formula; space group; system; expt.; theory; remark; result
GaAl2As2Sb; P3m1, no. 156; lattice parameters set to GaAl2P2Sb values; -; LDA; -; bulk modulus 90 GPa
Hf2Zr4CS5; P3m1, no. 156; -; -; GGA-PBEsol; -; "density 7.551 g/cm³; mean distance to the nearest neighbour 2.493 Å; lattice constant a 3.506 Å; lattice constant c 18.47 Å; mean distance from the S site to its 6 nearest neighbours 2.592 Å"
magnesium sulfide; P6_3mc, no. 186; -; -; PET-MAD-S 1.6 (machine-learned potential); -; lowest optical phonon at the zone centre (negative if imaginary) 63.90 cm⁻¹
SiGe2C; P-4m2, no. 115; +1% uniaxial deformation along [100]; -; SCAN; -; density of states within about 0.2 eV of the Fermi level 0.052 states/eV per atom
MgZnO2; P3m1, no. 156; biaxially strained by -2% in the (0001) plane; -; GGA-PBE; -; "lowest optical phonon at the zone centre (negative if imaginary) 123.7 cm⁻¹; mean electronic relative permittivity 3.725"
PtNi5Si3; Amm2; +2.4% biaxial strain in the (001) plane, other dimensions held; -; GGA-PBEsol; doubtful; "shortest distance from Pt to its first shell of neighbours 2.383 Å; longest distance from Pt to its first shell of neighbours 2.409 Å"
SiGe; Imm2; +2% biaxial strain in the (001) plane, other dimensions held; -; GFN1-xTB (tight binding); -; lowest optical phonon at the zone centre (negative if imaginary) 59.01 cm⁻¹
zinc germanium nitride; P-6m2, no. 187; -; -; r2SCAN+rVV10; doubtful: the k-mesh, or the interpolation on it, may be too coarse; density of states within about 0.2 eV of the Fermi level 0.320 states/eV per atom
HfWSe5; I4mm; -; -; PET-MAD-S 1.6 (machine-learned potential); -; lowest optical phonon at the zone centre (negative if imaginary) -44.91 cm⁻¹
La3Zr3In2C2; P-4m2, no. 115; -; -; MACE-MPA-0 (machine-learned potential); without LO-TO splitting; highest zone-center phonon 443 cm⁻¹
TiSiO4; Fmmm; -; -; SevenNet-0 (machine-learned potential); without LO-TO splitting; highest zone-center phonon 1117 cm⁻¹
GaAlSb2; P3m1, no. 156; biaxially strained by -1.5% in the (10-10) plane; -; PET-OMAD-S (machine-learned potential); without LO-TO splitting; highest zone-center phonon 334 cm⁻¹
Ti2ZrTaSi4; Pm, no. 6; -; -; GGA-PBEsol; doubtful: it includes the strain energy of another functional's geometry; formation energy -0.8 eV per atom
CuIn5S4Se4; Cmm2; -3% uniaxial strain along [010]; -; r²SCAN; -; volume 26 Å³ per atom
ZrWN2; P-6m2, no. 187; -; -; GGA-PBE; -; formation energy -0.8 eV per atom
SnBiSbTe4; -; isolated sheet, in-plane ε_xx = ε_yy = +2%; -; GGA-PBEsol; doubtful; hole mass (harmonic mean over directions) 0.432 m_e
half-Heusler GdNiBi; -; -; -; r²SCAN; -; bulk modulus 83 GPa
KBe2BO3F2; R32, no. 155; pressurized to 10 GPa; KBe2BO3F2 (R32) at ambient pressure: volume = 11.78 Å³/atom (diffraction); r²SCAN; -; volume 9 Å³ per atom
Ga2InB3As6; R3; at 3 GPa; -; rev-vdW-DF2; -; density of states within about 0.4 eV of the Fermi level 0.209 states/eV per atom
platinum disulfide; P-3m1, no. 164; -; -; PBE+D3(BJ); -; "shear modulus (Hill average) 49.30 GPa; Young's modulus (Hill average) 116.6 GPa; elastic constant C11 231.3 GPa; elastic constant C12 65.16 GPa; elastic constant C13 31.73 GPa; elastic constant C33 38.67 GPa"
ScInN2; P-3m1, no. 164; -; -; PET-MAD-S 1.6 (machine-learned potential); -; "shear modulus (Hill average) 126.9 GPa; Young's modulus (Hill average) 313.0 GPa; highest zone-centre vibration of the computed cell 633.3 cm⁻¹; energy relative to the P3m1 order -3.009 meV/atom; Poisson's ratio (Hill average) 0.233; longitudinal speed of sound in a polycrystal 7.461 km/s"
SnSi4Ge5; I-4m2, no. 119; biaxially strained by -1.2% in the (001) plane; -; PET-OMat-S (machine-learned potential); -; volume 23 Å³ per atom
CaMn2Sb2; P-3m1, no. 164; biaxially strained by -2.4% in the (0001) plane; -; GGA-PBEsol; -; magnetic moment 0.0 μB per atom
Cr3NiO6; R3, no. 146; -; -; LDA; "not the ground state; doubtful"; magnetic moment 0.9 μB per atom